compound, space group, system, experimental value, theory, remark, result
sodium barium lanthanum bromide (NaBaLaBr6), "P3, No. 143", -, -, MACE-MPA-0 (machine-learned potential), -, volume 31 Å³ per atom
NbZn2Ga, P4/mmm, -, -, DFT (r2SCAN), -, ρ 8.136 g cm⁻³; nearest-neighbor distance averaged over all atoms 2.739 angstrom; unit-cell parameter a 3.874 angstrom; c-axis lattice parameter 3.990 angstrom; mean bond length between the Ga site and its 12 nearest neighbours 2.767 angstrom
hafnium disulfide, "Pbca, No. 61", -, "HfS2 (P-3m1): highest zone-centre phonon 336 cm⁻¹ (single crystal, Raman scattering)", PET-MAD-S 1.6 (machine-learned potential), without LO-TO splitting, highest optical phonon frequency at Γ 400 cm-1
GeAsSe, "Pnna, No. 52", "ε_biax = +3% in the (001) plane, all other strains zero", -, r2SCAN+D3(BJ), -, avg. in-plane stress (+ = tension) 2.861 GPa